At the PET-OMat-S (machine-learned potential) level, GaInN2 in P3m1 (+1% biaxial strain in the (10-10) plane) shows a cell volume per atom of 14.1 Å3/atom.

At the PET-OMat-S (machine-learned potential) level, lithium calcium hexafluoroaluminate (LiCAF) (+0.75% biaxial strain in the (0001) plane) shows a cell volume per atom of 12.2 Å3/atom. Measurements on unstrained LiCaAlF6 (P-31c) find a volume of 11.63 Å³/atom (diffraction).

According to PET-OMat-S (machine-learned potential), NiCoRuSi6 in P3m1 (-0.75% biaxial strain in the (0001) plane) has a cell volume per atom of 13.7 Å3/atom.

At the CHGNet 0.3.0 (machine-learned potential) level, Y3LaO6 in R3 (-1% biaxial strain in the (0001) plane) shows a cell volume per atom of 15.5 Å3/atom.

According to r2SCAN+SOC, In3La in Pm-3m has a cell volume per atom of 27.1 Å3/atom.

At the GGA-PBEsol level, FeCo in Amm2 shows a cell volume per atom of 10.9 Å3/atom. Measurements on FeCo (Pm-3m) find a volume of 11.66 Å³/atom (diffraction).

According to r²SCAN, wurtzite GaAs in P63mc has a cell volume per atom of 22.9 Å3/atom. When GaAs (F-43m) is measured, the volume is 22.59 Å³/atom (diffraction).

According to GGA-PBE, CoRb3Si4 in Pmmn has a cell volume per atom of 31.3 Å3/atom.

At the PET-OMat-S (machine-learned potential) level, Zn5CdS6 in P3m1 shows a cell volume per atom of 21.1 Å3/atom.

At the MACE-MPA-0 (machine-learned potential) level, Ni2CoSi6 in Immm shows a cell volume per atom of 13.2 Å3/atom.

At the TPSS level, hexagonal close-packed elemental ruthenium shows a cell volume per atom of 13.6 Å3/atom. In the lab, it shows a volume of 13.57 Å³/atom (diffraction).

According to r²SCAN, high quartz (silicon(IV) oxide) (-0.8% biaxial strain in the (0001) plane) has a cell volume per atom of 13.6 Å3/atom. Experiment gives unstrained SiO2 (P6222) a volume of 13.23 Å³/atom (diffraction).

At the GGA-PBEsol level, Zn2Mg2SSe3 in Pm shows a cell volume per atom of 23.4 Å3/atom.

According to LDA, GeSi3C3Sn in P3m1 (+2.4% biaxial strain in the (11-20) plane) has a cell volume per atom of 14.0 Å3/atom.

At the r²SCAN level, ZrHf3O8 in P1 shows a cell volume per atom of 11.2 Å3/atom.

According to PET-OMat-S (machine-learned potential), FeRuBi2O6 in R3 (+1% biaxial strain in the (0001) plane) has a cell volume per atom of 13.3 Å3/atom.

At the GGA-PBE level, AlGaInAs3 in Imm2 (-0.5% uniaxial strain along [010]) shows a cell volume per atom of 25.5 Å3/atom.

At the GGA-PBE level, Cu9FeBaAs4 in C2/m shows a cell volume per atom of 15.8 Å3/atom.

At the r²SCAN level, InAg2 in P6_3/mmc shows a cell volume per atom of 19.1 Å3/atom.

At the PET-OMAD-S (machine-learned potential) level, B6P5As in Cm shows a cell volume per atom of 11.9 Å3/atom.

At the GGA-PBEsol level, zinc-blende cadmium(II) telluride shows a cell volume per atom of 34.2 Å3/atom. When it is measured, the volume is 34.01 Å³/atom (diffraction).

According to GGA-PBE, Pb3Si5 in Pmm2 (+2% biaxial strain in the (001) plane) has a cell volume per atom of 27.9 Å3/atom.

According to PET-OMat-S (machine-learned potential), zirconium nitride fluoride in F-43m (+0.5% uniaxial strain along [001]) has a cell volume per atom of 11.8 Å3/atom.

At the GGA-PBE level, tin(IV) oxide in P3_221 shows a cell volume per atom of 18.4 Å3/atom. When SnO2 (P42/mnm) is measured, the volume is 11.92 Å³/atom (diffraction).

At the rev-vdW-DF2 level, PbSiCSn in P3m1 (at 2 GPa) shows a cell volume per atom of 20.3 Å3/atom.

According to PBE+U, SnNi3Rb2F12 in R-3m has a cell volume per atom of 16.5 Å3/atom.

According to PET-OMAD-S+D3(BJ) (machine-learned potential), SnSi3CGe3 in Cm (-1% uniaxial strain along [100]) has a cell volume per atom of 18.7 Å3/atom.

At the PET-MAD-S 1.6 (machine-learned potential) level, Al2GaInP4 in Cm shows a cell volume per atom of 21.7 Å3/atom.

According to SevenNet-0 (machine-learned potential), SnHf2Sr3O9 in P-3m1 has a cell volume per atom of 14.1 Å3/atom.

At the GGA-PBEsol level, dicalcium germanate in P6_3mc shows a cell volume per atom of 14.7 Å3/atom. Experimentally, Ca2GeO4 (Pnma) has a volume of 14.46 Å³/atom (295 K, diffraction).

At the GGA-PBEsol level, Co2TaZr2Si3 in Cmc2_1 shows a cell volume per atom of 14.6 Å3/atom.

At the revTPSS level, Sn3Ge2 in P4/mbm (+0.5% uniaxial strain along [110]) shows a cell volume per atom of 23.2 Å3/atom.